First-principles data

DFT (LDA) run on ordered InP0.5As0.5 [P-4m2], Pb substituting for In (next to 4 P), doped with 25% lead finished: cell parameter a = 4.281 angstrom, lattice parameter c = 11.97 angstrom, average of the 4 shortest interatomic distances from the doping site = 2.668 angstrom, change in cell volume per atom = 6.125 %
DFT (r2SCAN) run on 312 MAX phase Ti3C2Ge, B substituting for C, doped with 8.33% boron finished: cell parameter a = 3.103 angstrom, lattice parameter c = 17.83 angstrom, average of the 6 shortest interatomic distances from the doping site = 2.189 angstrom, change in cell volume per atom = 0.729 %
DFT-PBE run on 2H-GaP finished: cell parameter a = 3.880 angstrom, lattice parameter c = 6.394 angstrom, calculated density = 4.012 g/cm³, average nearest-neighbor distance ⟨d_NN⟩ = 2.381 angstrom, minimum interatomic distance = 2.381 angstrom; vs observed: GaP (F-43m): density = 4.13 g/cm³ (theoretical density); GaP (P63mc): a = 3.839, c = 6.34 Å (nanostructure, powder X-ray diffraction)
rev-vdW-DF2 run on WMo3Se4Te4 [P3m1], S substituting for Te (site 1 of 4), on 1 of 16 sublattice sites finished: cell parameter a = 3.405 angstrom, lattice parameter c = 27.09 angstrom, average of the 3 shortest interatomic distances from the doping site = 2.421 angstrom, change in cell volume per atom = -0.791 %